DFT results

With r2SCAN, we obtain for trigonal GaGeO3(0001) [P-31m] (Ge-terminated, with 3 O beneath) an outward relaxation of surface Ge atoms relative to the slab center of 0.04 angstrom. With DD-RSH-CAM, we obtain for a vacancy on the Se sublattice (V_Se) in orthorhombic Cd2Se3Zn [Imm2] (site 2b, x/a = 0, y/b = 0.5, z/c = 0.72) a (2+/0) thermodynamic transition level above the valence band edge of 1.55 eV and a (2+/0) thermodynamic transition level below the conduction band edge of 0.68 eV. Calculations on the (011) surface of V2O3 [Iba2] (ending in O over VO, O and 2 V and, on the other side, ending in VO2 over V2O2) with r²SCAN+U yield a surface energy averaged over both terminations of 1.43 J m⁻², an offset of occupied surface levels above the VB edge of 0.27 eV and a mean direction-averaged surface stress (tensile positive) of 1.0 N/m. With r²SCAN+U, we obtain for rhombohedral MnO3Sn [R3c] an average volume per atom of 11.8 Å³/atom. Experiment gives MnO3Sn (R-3) a volume of 12.02 Å³/atom (diffraction). With r2SCAN, we obtain for tetragonal CdS2Zn(001) [I-42d] (terminated by Zn (out of CdZn), with 2 S beneath, from the bulk band edges) an ionization potential (IP) of 6.01 eV. With r2SCAN, we obtain for the (010) surface of Eu2PdH4 [Pnma] (ending in H over Eu2PdH2) a magnetization integrated within the sphere around each topmost Eu atom of 6.71 Bohr magnetons. Calculations on quadruple perovskite CaCu3Mn4O12(100) [Im-3] (terminated by 2 O, with 2 O and 4 Mn beneath, from the bulk band edges) with HSE06 yield an ionization potential (IP) of 7.59 eV. Calculations on the H-Be pair (H_i–Be_Ga) in GaN with HSE06 yield an Eb (positive if bound) for EF at the VBM of 1.41 eV, an Eb (positive if bound) for EF at midgap of 1.82 eV, an Eb (positive if bound) for EF at the CBM of 1.09 eV and an Eb (positive if bound) for neutral pair from neutral constituents of 4.61 eV.